PBEsol run on Co6PdNi(11-20) in P3m1, 5.0 Å film finished: work function = 4.59 eV
r²SCAN+SOC run on Pd4Te(110) in P-42_1c, 15.2 Å film finished: work function = 4.68 eV
HSE06 run on Ca6Mg2N(111) in Fm-3m, 5.9 Å film finished: work function = 3.29 eV
r²SCAN+SOC run on Sc4Pd2AuIn(11-20) in R-3m, 11.8 Å film finished: work function = 3.72 eV
r²SCAN+D3(BJ) run on Mg2ScZn(100) in I4/mmm, 11.3 Å film finished: work function = 3.67 eV
PBEsol run on FeSi2 in Fm-3m, (110) surface, 9.4 Å film finished: work function = 4.85 eV [measured: FeSi2 (Cmce): work function 4.7 eV (film, ultraviolet photoelectron spectroscopy)]
r²SCAN+SOC run on MgZr2Mo(110) in P4/mmm, 7.2 Å film finished: work function = 4.08 eV
r2SCAN run on TiPt8(100) in I4/mmm, 12.4 Å film finished: work function = 5.27 eV